First-principles data

r²SCAN predicts that GaRh2Y [No. 225] (remark: metallic, and in good metals electrons carry most of the heat) has a ratio of bulk to shear moduli (K/G) of 2.88, a longitudinal sound velocity of 4.92 km s⁻¹, a shear-wave speed cs of 2.40 km s⁻¹, a Debye-averaged speed of sound of 2.69 km s⁻¹, a Debye temperature θD of 315 K and a minimum lattice thermal conductivity of 0.84 W/mK.
r²SCAN predicts that hexagonal Laves phase Cr2Nb (remark: metallic, and in good metals electrons carry most of the heat) has a ratio of bulk to shear moduli (K/G) of 3.65, a longitudinal sound velocity of 6.37 km s⁻¹, a shear-wave speed cs of 2.85 km s⁻¹, a Debye-averaged speed of sound of 3.22 km s⁻¹, a Debye temperature θD of 399 K and a minimum lattice thermal conductivity of 1.2 W/mK. Measurements on Cr2Nb (Fd-3m) find a mean speed of sound of 3.695 km/s (from measured elastic moduli) and a Debye temperature of 453.9 K (from elastic constants, from measured elastic moduli).
r²SCAN predicts that Cu2AsPO7 [No. 8] has a ratio of bulk to shear moduli (K/G) of 2.10, a longitudinal sound velocity of 5.97 km s⁻¹, a shear-wave speed cs of 3.22 km s⁻¹, a Debye-averaged speed of sound of 3.59 km s⁻¹, a Debye temperature θD of 473 K and a minimum lattice thermal conductivity of 1.3 W/mK.
r²SCAN predicts that AgPd [No. 12] (remark: metallic, and in good metals electrons carry most of the heat) has a ratio of bulk to shear moduli (K/G) of 3.00, a longitudinal sound velocity of 4.26 km s⁻¹, a shear-wave speed cs of 2.04 km s⁻¹, a Debye-averaged speed of sound of 2.30 km s⁻¹, a Debye temperature θD of 272 K and a minimum lattice thermal conductivity of 0.73 W/mK.